First-principles data

PW91 gives Ir$_3$Ni$_5$ (Cmm2) a calculated energy gap of 0.0 eV.

GW (G0W0@PBE) gives fluorite-type SrCl$_2$ (Fm$\bar{3}$m) a calculated energy gap of 7.5 eV. As measured, it has a band gap of 7.5 eV (Cl K and L2).

PBEsol predicts that BaCaH$_4$ (Pmn2$_1$) (on the lattice of SrCaH4) has a calculated energy gap of 1.7 eV.

r2SCAN predicts that Re$_3$N (P$\bar{6}$m2) has a calculated energy gap of 0.0 eV.